GGA-PBEsol predicts that cubic Au3In [Pm-3m] (remark: doubtful) has a mean Fermi velocity of 11.63 10⁵ m/s. PBE+D3 gives orthorhombic InAlAsN [Pmm2] ((001) plane strained biaxially by -0.75%) a mean Fermi velocity of 7.322 10⁵ m/s. LDA (VWN)+SOC gives cubic V2MoRu [Fm-3m] (external pressure of 3 GPa) (remark: doubtful) a mean Fermi velocity of 2.919 10⁵ m/s. DFT-LDA predicts that tetragonal ZnPbS2 [P4mm] (external pressure of 1 GPa) has a mean Fermi velocity of 4.984 10⁵ m/s. MS2 predicts that Ag [Fm-3m] has a mean Fermi velocity of 14.24 10⁵ m/s. revPBE predicts that orthorhombic ZnGePSb [Pmm2] (in the unit cell of ZnSiPSb) has a mean Fermi velocity of 3.817 10⁵ m/s. GGA-PBE gives LiRhPtBi [F-43m] a mean Fermi velocity of 2.757 10⁵ m/s. LAK predicts that tetragonal TlGaBi2 [P4/mmm] (remark: doubtful) has a mean Fermi velocity of 6.342 10⁵ m/s. GGA-PBEsol predicts that AgSb3 [Pm-3m] (remark: doubtful) has a mean Fermi velocity of 6.886 10⁵ m/s. GGA-PBE predicts that tetragonal AgAl3 [P4/mmm] (remark: doubtful) has a mean Fermi velocity of 10.95 10⁵ m/s. GGA-PBEsol predicts that ScPtSn2 [P4/mmm] (remark: doubtful) has a mean Fermi velocity of 6.078 10⁵ m/s. GGA-PBEsol gives orthorhombic InSbPAs [Pmm2] (remark: doubtful) a mean Fermi velocity of 6.163 10⁵ m/s. PBE+rVV10L predicts that L12 Pt3Ag [Pm-3m] has a mean Fermi velocity of 4.142 10⁵ m/s. GGA-PBE gives monoclinic SiGe [P2/c] (remark: doubtful) a mean Fermi velocity of 10.72 10⁵ m/s. GGA-PBE predicts that L12 Pt3In [Pm-3m] has a mean Fermi velocity of 4.027 10⁵ m/s. r²SCAN gives cubic LuTl3 [Pm-3m] (in the unit cell of LaTl3) a mean Fermi velocity of 6.414 10⁵ m/s. GGA-PBE predicts that cubic CuIn [Pm-3m] (remark: doubtful) has a mean Fermi velocity of 11.73 10⁵ m/s. GGA-PBE predicts that cubic Mo3Pt [Pm-3m] (remark: doubtful) has a mean Fermi velocity of 6.048 10⁵ m/s. DFT-LDA predicts that Sb [Pm-3m] (at 6 GPa) has a mean Fermi velocity of 16.75 10⁵ m/s. GGA-PBEsol gives hexagonal Mn2OS [P-6m2] (external pressure of 10 GPa) (remark: doubtful) a mean Fermi velocity of 2.835 10⁵ m/s. r²SCAN predicts that rhombohedral AuGaOTe [R3m] (external pressure of 2 GPa) (remark: doubtful) has a mean Fermi velocity of 10.03 10⁵ m/s. GGA-PBE predicts that NiAs-type MoN [P6_3/mmc] (remark: doubtful) has a mean Fermi velocity of 3.503 10⁵ m/s. r²SCAN predicts that hcp Os has a mean Fermi velocity of 8.152 10⁵ m/s and a melting point of 3126 K. Experimentally, Os (P63/mmc) has a melting point of 3306 K (CRC Handbook value). GGA-PBE predicts that Ge2Si [I4/mmm] has a mean Fermi velocity of 11.19 10⁵ m/s and an energy relative to the P3m1 structure of 388.8 meV/atom.